Simulation summary

Within DFT (PBEsol), CuInNiSb [No. 4] (2/2 superlattice) is found to have a theoretical E_g of 0.0 eV. Mn3Fe3Ge2 [P-6m2] was studied in DFT (PBEsol), where its mean atomic volume equals 11 Å^3/atom. Within DFT (PBE), ZrWSSe3 [P-3m1] (2 + 2 superlattice) is found to have an average DOS within approximately ±0.4 eV of the Fermi level of 0.256 states/eV per atom. In experiments on NTa (P-62m), the volume is 11.34 Å³/atom (diffraction). Within r2SCAN meta-GGA, NTa [No. 189] is found to have a mean atomic volume of 11 Å^3/atom. Within DFT (PBEsol), wurtzite AlN is found to have a reciprocal of the direction-averaged inverse hole effective mass of 0.641 m0. AgPtCuAl [P4/mmm] (2 + 2 superlattice) was studied in DFT-LDA, where its D_calc equals 11.79 g/cm³, its average nearest-neighbor distance ⟨d_NN⟩ equals 2.635 Å, its lattice constant a equals 3.895 Å, its lattice constant c equals 14.61 Å, its average bond length from Pt to its 12 closest atoms equals 2.660 Å and its average bond length from Ag to its 12 closest atoms equals 2.737 Å. AgCMn₆NZn [No. 123] (2/2 superlattice) was studied in PET-OMat-S (machine-learned potential), where its K_0 equals 91 GPa. A two-dimensional structure of Sb₂Se₂Te was studied in PBE+D3(BJ), where its electron affinity (EA) equals 4.6 eV. A two-dimensional structure of ordered InTe₀.₅Se₀.₅ (180°-twisted bilayer, Se-on-Te stacking) was studied in r2SCAN meta-GGA (remark: doubtful), where its valence band maximum below the vacuum level equals 5.2 eV. ordered W₀.₅Mo₀.₅Co₃ [No. 187] was studied in DFT (PBE), where its average DOS within approximately ±0.4 eV of the Fermi level equals 0.893 states/eV per atom, its spin polarisation of the electronic states near the Fermi level equals -5.17 % and its maximum local spin moment equals 0.383 Bohr magnetons. Br₃Cd₂Cl₃Cs₂ [No. 166] (1/1 superlattice) was studied in r2SCAN meta-GGA, where its D_calc equals 4.401 g/cm³, its average nearest-neighbor distance ⟨d_NN⟩ equals 2.915 Å, its lattice constant a equals 7.646 Å, its lattice constant c equals 18.71 Å, its average bond length from Cl to its 2 closest atoms equals 2.641 Å and its average bond length from Br to its 2 closest atoms equals 2.766 Å. Within DFT (PBEsol), a two-dimensional structure of Bi₂GeSeTe₃ (parallel bilayer, Se-on-Bi stacking) is found to have a theoretical E_g of 0.0 eV. MnFeCo2Pt2Ni2 [P4mm] (1 + 1 superlattice) was studied in DFT (PBE), where its mean atomic volume equals 13 Å^3/atom. GeSi₃Ta₂TiZr [No. 6] (1/1 superlattice) was studied in PET-MAD-S 1.6 (machine-learned potential), where its θ_D from the mean sound velocity equals 396.6 K. Within DFT (PBEsol), Ge₂SSeSn₂Te₂ [No. 99] (2/2 superlattice) is found to have a heat of formation of -0.2 eV atom⁻¹. Within DFT (PBEsol), AsBa₂Br₂P [No. 1] (3/3 superlattice) is found to have a mean atomic volume of 32 Å^3/atom. Within HSE03, a sheet of SnZnSe2 (two layers, turned 180°, Se over Se) (remark: doubtful) is found to have an electron affinity (EA) of 5.6 eV. γ-AlTi (1/1 superlattice) was studied in PW91, where its average DOS within approximately ±0.4 eV of the Fermi level equals 0.894 states/eV per atom, its isotropically averaged Drude plasma energy equals 4.820 eV, its ab-plane unscreened plasma frequency equals 4.992 eV, its intraband plasma frequency ω_p (E ∥ c) equals 4.457 eV, its ρ_0λ averaged over transport directions equals 8.879 10⁻¹⁶ Ω m² and its in-plane ρ_0 × λ (⊥ c) equals 8.273 10⁻¹⁶ Ω m². A two-dimensional structure of S₂Sn (bilayer, 0° twist, S atop S) was studied in PBE+D3(BJ), where its electron affinity (EA) equals 5.2 eV. CdZnS2 [P3m1] was studied in PBE+D3(BJ), where its theoretical E_g equals 1.4 eV. Within MS2, a two-dimensional structure of HfSTe (bilayer, 180° twist, Te on top of Te) is found to have a WF of 4.8 eV. Within PET-OMat-S (machine-learned potential), CoMoTa₂ [No. 225] is found to have a heat of formation of -0.1 eV atom⁻¹. Within DFT (PBE), S₂ScTl [No. 166] is found to have a heat of formation of -1.4 eV atom⁻¹. Within DFT-LDA, a sheet of HgGeSe2 (two layers, turned 180°, Se over a hollow) (remark: doubtful) is found to have a WF of 5.8 eV.